Simulation summary

CrVS₄ (I4̄), (1+1) SL by DFT-PBE -> formation enthalpy -0.50 eV per atom
MoReW₆ (P2/m), (2+2) SL by revPBE (remark: doubtful: it includes the strain energy of another functional's geometry) -> formation enthalpy 0.05 eV per atom
Zn₂Cd₂S₃Te (Pmm2) by PBE+D3(BJ) -> CBM effective mass 0.11 m0
MoWSe₄ (P6̄m2) by DFT (LDA) -> mean atomic volume 19.5 Å3/atom
GeSb₂Se₄, 2D form by rev-vdW-DF2 (remark: doubtful) -> ionization potential 5.81 eV
PtPdGeSi (Pmc2₁), (1+1) SL by revPBE -> calculated energy gap 0.00 eV
NiFeB₂ (Pmn2₁) by DFT-PBEsol -> DOS near E_F (about ±0.4 eV) 0.491 states/eV per atom
AlGaSc₂O₆ (R3) by SevenNet-0 (machine-learned potential) -> Voigt–Reuss–Hill shear modulus 79.75 GPa, isotropic Young's modulus in the Voigt–Reuss–Hill (VRH) scheme 208.1 GPa, second-order elastic constant C11 321.4 GPa, second-order elastic constant C12 156.7 GPa, second-order elastic constant C13 106.7 GPa, second-order elastic constant C33 246.2 GPa
BaSrPt2As2 (P-3m1), 1 + 1 superlattice by DFT-PBE -> DOS near E_F (about ±0.4 eV) 0.548 states/eV per atom
NiCoGe₄ (P4/mmm) by revPBE -> DOS near E_F (about ±0.4 eV) 0.378 states/eV per atom
TiNbN₂ (P3̄m1) by MACE-MPA-0 (machine-learned potential) -> incompressibility 332 GPa
Sb₃AlAs₂P₂ (Pmm2), (1+1) SL by MACE-MPA-0 (machine-learned potential) -> incompressibility 44 GPa
SnAu₂Y₂Ge (P3m1), (1+1) SL by PET-OMat-S (machine-learned potential) -> incompressibility 83 GPa
CdCl₂, 2D form, parallel bilayer, Cl-on-Cl stacking by HSE06@PBE -> electron affinity (EA) 3.76 eV
ZrSc₂As₂SeS (Pmmm), (1+1) SL by WC -> DOS near E_F (about ±0.4 eV) 0.359 states/eV per atom
Ge2N2O (Cmc21) by DFT-PBEsol -> hole conductivity effective mass (directional harmonic mean) 1.516 m0
Rh (Fm-3m) by PET-OMat-S (machine-learned potential) -> mean atomic volume 14.0 Å3/atom; vs experimental value: volume = 13.75 Å³/atom (diffraction)
InBN₂ (P3m1) by vdW-DF-cx -> formation enthalpy 0.02 eV per atom
Bi₄Mg₄SrBa (P3̄m1), (1+1) SL by MACE-MPA-0 (machine-learned potential) -> formation enthalpy -0.60 eV per atom
Co2Ni2CuPd (P3m1), 1 + 1 superlattice by DFT (r2SCAN) (remark: doubtful: it includes the strain energy of another functional's geometry) -> formation enthalpy 0.09 eV per atom
TiHfY₂C₈ (Pmmm), (1+1) SL by SevenNet-0 (machine-learned potential) -> formation enthalpy 0.07 eV per atom
Mo₂W (Fmmm) by DFT-PBE (remark: doubtful: it includes the strain energy of another functional's geometry) -> formation enthalpy 0.00 eV per atom
MoWSeSTe₂ (P3m1), (1+1) SL by hybrid DFT (HSE06) -> calculated energy gap 0.88 eV
CdSnRb₂I₆ (P4/m) by DFT (LDA) (remark: doubtful: it includes the strain energy of another functional's geometry) -> formation enthalpy -1.26 eV per atom
PbSe, 2D form by rev-vdW-DF2 (remark: doubtful) -> electron affinity (EA) 4.64 eV
SnGeSeTe (P4mm) by PBE0@PBE (remark: doubtful: the step to a band edge, which was taken from another method's bands, may not hold here) -> calculated energy gap 0.95 eV
LaSrGe₄ (P6/mmm), (1+1) SL by DFT (LDA) -> ρ 6.112 g/cm^3, mean NN distance 2.781 Å, lattice parameter a 4.370 Å, c 8.494 Å, average nearest-neighbor distance around La (CN = 12) 3.267 Å, average nearest-neighbor distance around Sr (CN = 12) 3.329 Å
Cu₂PtNiCo₄ (P2/m), (1+1) SL by EAM (force field) -> Voigt–Reuss–Hill shear modulus 59.32 GPa, isotropic Young's modulus in the Voigt–Reuss–Hill (VRH) scheme 159.5 GPa, Poisson's ratio (Hill) 0.344, longitudinal sound velocity v_l (polycrystalline) 4.745 km s⁻¹, isotropic aggregate V_S 2.313 km s⁻¹, Debye temperature from elastic wave velocities 342.3 K
CdHgZn2Se2Te2 (Pc), 2 + 2 superlattice by DFT-PBEsol -> formation enthalpy -0.41 eV per atom
NiCoCuGe₂ (Pm), (4+4) SL by DFT-PBE -> formation enthalpy -0.19 eV per atom
Sb2SeTe2, sheet, two layers, parallel, Te over Sb by PBE+D3(BJ) (remark: doubtful) -> ionization potential 5.29 eV
Sb₂Se₂Te, 2D form by r2SCAN+D3(BJ) -> ionization potential 5.61 eV